* tetragonal Ca$_{2}$BiVO$_{6}$ [#87]: DFT-PBE mean atomic volume 13.4 Å³/atom
* orthorhombic RuMo$_{3}$Si$_{8}$ [#65], -2% uniaxial strain along [010]: PET-OMat-S (machine-learned potential) mean atomic volume 15.2 Å³/atom
* rutile (titanium(IV) oxide), +1.5% biaxial strain in the (100) plane: GFN1-xTB (tight binding) mean atomic volume 9.4 Å³/atom; vs experiment: unstrained TiO2 (P42/mnm): volume 10.38 Å³/atom (diffraction)
* orthorhombic lead(II) zirconate (PbZrO$_{3}$) [#38], +1.6% biaxial strain in the (001) plane: CHGNet 0.3.0+D3(BJ) (machine-learned potential) mean atomic volume 15.1 Å³/atom; vs experiment: unstrained PbZrO3 (Amm2): volume 14.36 Å³/atom (diffraction)
* zinc-blende InP [F-43m]: GFN1-xTB (tight binding) mean atomic volume 26.7 Å³/atom; vs experiment: volume 25.27 Å³/atom (diffraction)
* orthorhombic ordered Sn$_{0.4}$Ge$_{0.2}$Si$_{0.4}$ [#44], +2.4% uniaxial strain along [100]: LAK mean atomic volume 27.7 Å³/atom
* monoclinic ScCu$_{2}$InO$_{4}$ [#12], +1% uniaxial strain along [001]: SevenNet-l3i5 (machine-learned potential) mean atomic volume 13.7 Å³/atom
* γ-copper monobromide [#216]: GFN1-xTB (tight binding) mean atomic volume 24.5 Å³/atom; vs experiment: volume 23.03 Å³/atom (diffraction)
* cubic carbon (C) [#227], -0.5% biaxial strain in the (001) plane: PET-OMat-S (machine-learned potential) mean atomic volume 5.7 Å³/atom; vs experiment: unstrained C (Fd-3m): volume 5.67 Å³/atom (293 K, diffraction)
* trigonal ordered Cd$_{0.5}$Hg$_{0.5}$Te$_{0.875}$Se$_{0.125}$ [#156], +0.8% biaxial strain in the (10-10) plane: DFT-PBEsol mean atomic volume 33.9 Å³/atom
* Nd3Ni13C2 [P6/mmm]: DFT-PBE mean atomic volume 13.1 Å³/atom
* tetragonal YCo$_{2}$Si$_{2}$ [#139]: DFT-PBEsol mean atomic volume 14.2 Å³/atom